## Y2PtAu [Amm2]
LDA results
volume: 21.6 Å³ per atom

## D1a MoNi4
PBEsol results
density of states within about 0.4 eV of the Fermi level: 1.078 states/eV per atom

## BaInGaTe4 [P-42m]
PBEsol results
energy of formation: -0.76 eV per atom

## HfPdGe [F-43m]
PBEsol results
theoretical smallest direct gap: 1.508 eV

## ordered Mg0.5Cd0.5Sc4Zr [I4/mmm], under biaxial strain of -0.8% in the (110) plane
PBEsol results
volume: 22.4 Å³ per atom

## HfSeTe [F-43m]
HSE06 results
theoretical band gap: 0.28 eV

## CsAgHfF6 [P312], [1-100]–[11-20] shear strain: +6.75%
HSE12 results
theoretical band gap: 6.03 eV

## V2B3 [Cmcm], +3% uniaxial strain along [100], other dimensions held
PET-OMat-S (machine-learned potential) results
energy relative to the unstrained cell: 10.21 meV/atom
uniaxial stress, positive in tension: 12.11 GPa

## Ti3Mo2Pt [P4/mmm], at a pressure of 2 GPa
PBEsol+SOC results
density of states within about 0.2 eV of the Fermi level: 1.002 states/eV per atom

## Al2SnSe [I-42d], under biaxial strain of +3% in the (110) plane
TM results
volume: 27.4 Å³ per atom

## LaCu2Ga3 [P6/mmm]
HSE06 results
remark: without LO-TO splitting
top optical phonon: 242 cm⁻¹

## SrCaAuP [F-43m]
PBEsol results
elastic constant C44: 20.60 GPa
Poisson's ratio (Hill average): 0.277
longitudinal speed of sound in a polycrystal: 3.882 km/s
transverse speed of sound in a polycrystal: 2.155 km/s
elastic Debye temperature: 249.0 K

## HfTi4S10 [C2/m]
r²SCAN+rVV10 results
remark: doubtful
mean electron mass: 0.63 electron masses

## ZnSe, uniaxially strained by -3% along [001]
r²SCAN results
lowest optical phonon at the zone centre (negative if imaginary): 204.7 cm⁻¹
mean electronic relative permittivity: 6.413
long-wavelength refractive index (mean over directions): 2.532
experiment: unstrained ZnSe (F-43m): electronic permittivity = 5.7, refractive index = 2.43 (below the gap)

## ordered Mg0.5Cd0.25Zn0.25Te [P-4m2], +3% (110) biaxial strain, out-of-plane dimension fixed
r²SCAN results
remark: without LO-TO splitting
top optical phonon: 274 cm⁻¹

## cubic CeO2, under biaxial strain of +2% in the (001) plane
DD-r²SCANH results
theoretical smallest direct gap: 3.214 eV
experiment: unstrained CeO2 (fluorite, Fm-3m): smallest direct gap = 3.37 eV (powder, diffuse reflectance)

## ZnAsP [I212121]
r²SCAN results
lowest optical phonon at the zone centre (negative if imaginary): 84.86 cm⁻¹

## Cs2SI4 [I4/mmm]
HISS results
theoretical smallest direct gap: 3.121 eV
shear modulus (Hill average): 3.95 GPa
Young's modulus (Hill average): 9.96 GPa
elastic constant C11: 10.46 GPa
elastic constant C12: 3.87 GPa
elastic constant C13: 5.39 GPa

## Ti2Au2C [R-3m]
LDA results
density of states within about 0.2 eV of the Fermi level: 0.484 states/eV per atom

## ZrNbWPd [Immm], uniaxially strained by +2% along [010]
PBEsol results
volume: 17.1 Å³ per atom

## SrMgYWO6 [Cm], in the CaMgYWO6 lattice
PBEsol results
lowest optical phonon at the zone centre (negative if imaginary): 108.5 cm⁻¹

## Sr2PtH4 [I4/mmm], +2% (001) biaxial strain, out-of-plane dimension fixed
PBEsol results
energy relative to the unstrained cell: 3.545 meV/atom
mean in-plane stress, positive in tension: 2.116 GPa

## AgHSe [Aem2]
HSE06+D3(BJ) results
remark: doubtful: it relaxed to a cell whose proportions differ from the given one's by over 8%
lowest optical phonon at the zone centre (negative if imaginary): 42.37 cm⁻¹

## Zr2AgIn [Cmmm]
RPA@r²SCAN results
energy of formation: -0.19 eV per atom

## SrN3Br [P21/m]
PBEsol results
energy of formation: -0.88 eV per atom

## Ta8NiSi3 [P422]
PBEsol results
elastic constant C33: 395.7 GPa
elastic constant C44: 147.5 GPa
Poisson's ratio (Hill average): 0.257
longitudinal speed of sound in a polycrystal: 5.375 km/s
transverse speed of sound in a polycrystal: 3.072 km/s
elastic Debye temperature: 406.1 K

## chalcopyrite CdGeP2
PBEsol results
shear modulus (Hill average): 36.97 GPa
Young's modulus (Hill average): 94.99 GPa
elastic constant C11: 109.5 GPa
elastic constant C12: 55.71 GPa
elastic constant C13: 58.12 GPa

## NaTl2NbSe4 [I-42m]
TPSS results
energy of formation: -0.73 eV per atom

## Al4As3Sb [Pmm2], at 3 GPa
PBEsol results
lowest optical phonon at the zone centre (negative if imaginary): 59.39 cm⁻¹
mean lattice thermal conductivity at 300 K: 32.74 W/(m K)
mean lattice thermal conductivity at 300 K with a single isotope of each element: 33.07 W/(m K)

## Cu2SiTe2S [Cm]
WC results
theoretical band gap: 0.00 eV

## ordered Cd0.5Zn0.5S0.5Se0.5 [Pmm2], under biaxial strain of +2.4% in the (001) plane
optB86b-vdW results
theoretical smallest direct gap: 0.877 eV
experiment: Cd0.5Zn0.5S0.5Se0.5 (wurtzite, P63mc): band gap = 2.45 eV (film, 300 K, optical transmission)

## Ga2SnTe [I-42d]
GAM results
energy of formation: -0.14 eV per atom